Calculated properties

compound, space group, system, method, remark, result, lab value
W4AlGe, I422, -, r²SCAN, without LO-TO splitting, highest Γ-point phonon frequency 475 cm-1, -
Ir1 V1, #221, -, WC, -, net spin moment 0.78 μ_B/atom, -
Pt1 Ta1, #123, -, RPA@r2SCAN, -, formation energy from the elements -0.68 eV/atom, -
PtZn2Cu, Cmmm, -, PBEsol, -, polycrystalline Poisson's ratio ν (Hill average) 0.347; longitudinal acoustic velocity (polycrystalline average) 4.510 km s⁻¹; transverse acoustic velocity vT in polycrystalline form 2.181 km s⁻¹; Debye temperature from elastic constants 308.0 K, -
Mo1 Ta1 Ti1 W1, #6, -, EAM (force field), -, average volume per atom 16.8 Å^3/atom, -
Be1 Mg3 Se4, #215, -, PET-OMAD-S (machine-learned potential), -, transverse acoustic velocity vT in polycrystalline form 2.415 km s⁻¹; Debye temperature from elastic constants 281.1 K, -
Ca1 O8 Sn3 Sr1, #8, -, r²SCAN, -, minimum optical phonon frequency ω_min at the Γ point (imaginary modes negative) 115.0 cm-1; mean clamped-ion dielectric constant 3.434; orientationally averaged refractive index in the long-wavelength limit 1.853, -
Cs2MgBrClI2, Immm, -, HSE06+BSE, -, exciton binding energy (lowest direct state) 0.573 eV; spectral position of the lowest-energy bright exciton 3.818 eV; real part of the complex refractive index at 589 nm with excitonic effects 1.979, -
Lu1 Nb2 O8 Y1, #82, -, HSE06, -, calculated band-gap energy 5.56 eV, -
CuPt-ordered Ga2PAs, -, -, HSE06, -, calculated minimum direct band gap 1.890 eV, "GaP0.5As0.5 (alloy, F-43m): smallest direct gap 2.04 eV (polycrystal, 1e+17 carriers per cm³, 300 K, electroreflectance)"
Ca1 Sn2 Te3, #71, -, r²SCAN, -, hole effective mass (harmonic mean over directions) 0.128 mₑ, -
Pt1 Se6 Ti1 Zr1, #149, -, r2SCAN+rVV10, -, formation energy from the elements -1.04 eV/atom, -
Au2 Mn1, #139, -, HSE06, -, mean density of states in a window of roughly ±0.2 eV centred on EF 0.307 states/eV per atom; spin polarization near EF -20.38 %; maximum local spin moment 4.421 μB, "ordered moment 3.04 μB (tetragonal, for Mn, 290 K)"
Cd5 Mg1 S6, #8, -1.2% (010) biaxial strain, WC, -, average volume per atom 24.3 Å^3/atom, -
Fr2 Rb6 Se3 Te1, #42, -, PBEsol, -, average volume per atom 46.2 Å^3/atom, -
SrTaN2, R-3m, -, SG4, -, "bulk resistivity × MFP, basal plane 10.39 10⁻¹⁶ Ω m²; ρλ along the c-axis 16.39 10⁻¹⁶ Ω m²", -
Hf3 Sn4 V4 Zr1, #38, -, SevenNet-0 (machine-learned potential), doubtful: it relaxed to a cell whose proportions differ from the given one's by over 8%, formation energy from the elements -0.26 eV/atom, -
LaCu2InO4, P-3m1, -, AM05, -, bulk modulus B 109 GPa, -
Ir1 Y1, #194, -, HSE03, doubtful: it relaxed to a cell whose proportions differ from the given one's by over 8%, minimum optical phonon frequency ω_min at the Γ point (imaginary modes negative) 73.12 cm-1, -
Al3 N1 P2, #115, -, PBEsol, -, "minimum optical phonon frequency ω_min at the Γ point (imaginary modes negative) 88.66 cm-1; mean clamped-ion dielectric constant 7.992; average κL at room temperature 22.85 W m-1 K-1; in-plane (⊥ c) lattice thermal conductivity at room temperature 26.22 W m-1 K-1; κl,avg (300 K, no isotope scattering) 22.85 W m-1 K-1; orientationally averaged refractive index in the long-wavelength limit 2.827", -
Al1 Pt3, #221, -3.6% (001) biaxial strain, PET-OMAD-S (machine-learned potential), -, average volume per atom 14.0 Å^3/atom, -
Ga1 Ge1 Sb1 Se1, #156, -, PBEsol+D3, -, calculated band-gap energy 0.33 eV, -
hexagonal Sb2Te, -, -1.6% [1-100] uniaxial strain, HSE06+D3(BJ), -, calculated band-gap energy 0.00 eV, -
zinc-blende BeO, -, +1.5% (001) biaxial strain, PET-OMat-S (machine-learned potential), -, average volume per atom 7.2 Å^3/atom, unstrained BeO (P63mc): volume 6.90 Å³/atom (diffraction)
Hf1 In1 Nb3 Pd1, #1, -, r²SCAN, -, minimum optical phonon frequency ω_min at the Γ point (imaginary modes negative) 54.45 cm-1, -
Ba3 N1 Pt1, #221, -, r²SCAN, -, calculated density 6.649 g/cm^3; avg. NN distance rNN 2.909 angstrom; unit-cell parameter a 5.373 angstrom; Pt-site bond length averaged over the 12 nearest neighbours 3.799 angstrom, -
Mg3Ca, Fm-3m, -, r²SCAN, without LO-TO splitting, highest Γ-point phonon frequency 238 cm-1, -
Cd1 Te4 Zn3, #6, keeping the MgZn3Te4 lattice, PBEsol, doubtful, mean clamped-ion dielectric constant 8.777; orientationally averaged refractive index in the long-wavelength limit 2.963, -
PSeCl, P3m1, -, PBEsol+D3, -, conduction-band effective mass 0.27 mₑ, -
Cl4 Cs2 In1 K1, #10, -, r²SCAN, -, average volume per atom 37.0 Å^3/atom, -
Co3 Ir1 Sc6 Sn2, #107, -, PBEsol+DMFT, -, long-time d-shell moment in the paramagnet (maximum over sites) 0.318 μB; highest instantaneous on-site magnetic moment of the d electrons 1.456 μB; quasiparticle mass enhancement 1.304, -
Mo1 Nb2 Ti1, #12, -, r²SCAN, -, λep 1.095; electron MFP at room temperature 2.706 nm, "Mo1 Nb2 Ti1 (alloy, Im-3m): electron–phonon coupling constant 0.55 (by McMillan's formula, McMillan formula from Tc and Debye temperature)"